Computed values

We ran vdW-DF-cx on a thin (11-20)-oriented layer of tungsten mononitride (WN) (thickness t ≈ 7 Å) and found that its work function is 4.4 eV.
We ran DFT-LDA on GeSb2Se4 in R3m, no. 160 (remark: doubtful: the gap is so narrow that the bands may be inverted) and found that its orientationally averaged effective hole mass (harmonic average) is 0.125 m_e.
We ran DFT (PBEsol) on a C54-titanium disilicide(010) slab (10.3 Å thin film) and found that its work function is 4.7 eV. In experiments on TiSi2 (Fddd), the work function is 4.53 eV (photoemission in ultrahigh vacuum).
When Hf2Zr4TiNbO16 in Imm2 is calculated with WC (remark: doubtful: it includes the strain energy of another functional's geometry), the ΔE_f is -3.4 eV atom⁻¹.
When Se on the P site in ordered GaP0.5As0.5 in P3m1, no. 156 (1 of 9 replaced) is calculated with PET-OMat-S (machine-learned potential), the substitution energy E_sub is 0.0 eV.
When ZrSSe in P3m1, no. 156 is calculated with PBE+D3(BJ), the orientationally averaged effective hole mass (harmonic average) is 0.364 m_e.
We ran DFT (PBEsol) on La on the Th site in thorium hexaboride (ThB6) in Pm-3m, no. 221 (1 of 4 replaced) (remark: doubtful) and found that its substitution energy E_sub is -0.5 eV.
When neutral interstitial O in Sb2SeTe2 in P1, no. 1 (30-site supercell) is calculated with HSEsol, the theoretical max. energy gap near E_F is 0.528 eV and the theoretical energy gap between occupied and unoccupied states is 0.528 eV. When undoped Sb2SeTe2 (alloy, R-3m) is measured, the band gap is 0.38 eV (4.2 K, infrared transmission).
When ScLuSi2O7 in C2, no. 5 is calculated with MACE-MPA-0 (machine-learned potential), the volume per atom is 12 Å^3/atom.
When InSbTe3 in R3m, no. 160 is calculated with PBE+D3(BJ), the volume per atom is 31 Å^3/atom.
When a freestanding sheet of gallium monoselenide (GaSe) is calculated with PBE0@PBE, the theoretical energy gap is 3.7 eV.
We ran DFT (PBE) on the (100) surface of TiVO4 in I-4m2 (3.8 Å film) and found that its D(E) averaged from about 0.2 eV below to about 0.2 eV above E_F is 0.560 states/eV per atom, its spin polarisation near the Fermi level is 76.79 % and its largest atomic spin magnetic moment is 0.516 μB.
We ran DFT (r2SCAN) on a neutral Ni-on-Co antisite in NiCo in R-3m, no. 166 (32-site supercell) and found that its D(E) averaged from about 0.4 eV below to about 0.4 eV above E_F is 1.003 states/eV per atom, its spin polarisation near the Fermi level is -75.75 %, its total spin moment per cell is 39.57 μB and its largest atomic spin magnetic moment is 1.912 μB.
We ran WC on the (10-10) surface of NiAs-type CrSb in P63/mmc (13.7 Å film) (remark: doubtful: it includes the strain energy of another functional's geometry) and found that its E_surf is 1.1 J m⁻².
We ran DFT (r2SCAN) on the (010) surface of Zr3CN2 in Immm (6.9 Å film) and found that its D(E) averaged from about 0.2 eV below to about 0.2 eV above E_F is 0.283 states/eV per atom.
When a neutral In vacancy in InGaN2 in P-4m2 (32-atom cell) is calculated with DFT (PBE), the mean outward relaxation of the nearest neighbours around the defect is 0.137 Å and the max. displacement of host atoms is 0.154 Å.